Calculated properties

At the r2SCAN+D3(BJ) level, monoclinic HfSnO₄ (C2/m) shows a volume of 13.7 Å³/atom.

At the PBEsol level, monoclinic Cu₂In₂TeS₃ (C2) shows a volume of 22.7 Å³/atom.

According to r2SCAN, hexagonal ScPtAl (P-62m) has a volume of 17.5 Å³/atom.

According to N12, monoclinic La₂MgScNi₄Ga₄ (C2/m) has a volume of 17.8 Å³/atom.

At the vdW-DF2 level, monoclinic Sn₃Zn₃Te₅Se (Cm) shows a volume of 37.2 Å³/atom.

At the PET-OMat-S (machine-learned potential) level, NbW4TiC6 (P-6m2) shows a volume of 10.8 Å³/atom.

At the r2SCAN level, K3RbAg2Bi2 (Pm) shows a volume of 36.8 Å³/atom.

At the LDA level, cubic Zr₃ZnN (Pm-3m) shows a volume of 16.7 Å³/atom.

At the HSE06 level, Ir4Sn7Pb (P-43m) shows a volume of 21.7 Å³/atom.

At the HSE06 level, HfAsBi (P4/nmm) shows a volume of 23.7 Å³/atom.

According to LDA, hexagonal Ru₂Ni (P-62m) has a volume of 12.2 Å³/atom.

According to LDA, monoclinic barium diselenide (C2/m) has a volume of 29.3 Å³/atom. Experimentally, BaSe2 (C2/c) has a volume of 33.10 Å³/atom (diffraction).

At the r2SCAN+SOC level, tetragonal WRu₃Cu₂ (P4/mmm) shows a volume of 13.4 Å³/atom.

According to LDA, tetragonal BaCd₂AgZn (I4mm) has a volume of 23.4 Å³/atom.

At the r2SCAN level, orthorhombic W₃MoC₄ (Cmm2) shows a volume of 10.4 Å³/atom.

At the SCAN+rVV10 level, CsZnInF6 (P312) shows a volume of 18.7 Å³/atom.

At the SCAN level, antiperovskite Ca₃SnO shows a volume of 22.4 Å³/atom. When Ca3SnO (Pm-3m) is measured, the volume is 22.59 Å³/atom (diffraction).

According to LAK, LiCa2NTe (P4/mmm) has a volume of 20.9 Å³/atom.

At the r2SCAN level, ZnLaRu2Ge2 (P4mm) shows a volume of 19.4 Å³/atom.

At the PBEsol level, orthorhombic BaAg₂SnTe₄ (I222) shows a volume of 32.4 Å³/atom.

At the vdW-DF-cx level, Ta2Nb2CN3 (Pmm2) shows a volume of 10.9 Å³/atom.

According to TPSS, Fe2SiGe (P4/mmm) has a volume of 11.0 Å³/atom.

At the HSE06 level, cubic CaSc₃N (Pm-3m) shows a volume of 20.6 Å³/atom.

According to LDA, monoclinic InGaAlP₃ (Cc) has a volume of 21.4 Å³/atom.

According to PET-OMat-S (machine-learned potential), rhombohedral TaTi₂N₃ (R32) has a volume of 10.2 Å³/atom.

According to r2SCAN, tetragonal Sc₂Zr₂Cu (I4/mmm) has a volume of 21.0 Å³/atom.

At the r2SCAN level, NiB (P21/m) shows a volume of 7.9 Å³/atom. When NiB (Cmcm) is measured, the volume is 8.02 Å³/atom (diffraction).

According to PBEsol, GaAlB2P4 (Amm2) has a volume of 15.6 Å³/atom.

According to SevenNet-0 (machine-learned potential), rhombohedral PbRuF₆ (R-3) has a volume of 17.5 Å³/atom.

At the LDA level, trigonal Y₃In₂Ag (P-3m1) shows a volume of 23.9 Å³/atom.

According to HSE06, Ge7Si3 (R3m) (+1.6% biaxial strain in the (11-20) plane) has a volume of 22.6 Å³/atom.

At the MACE-MPA-0 (machine-learned potential) level, L11 PtAg (R-3m) shows a volume of 16.4 Å³/atom.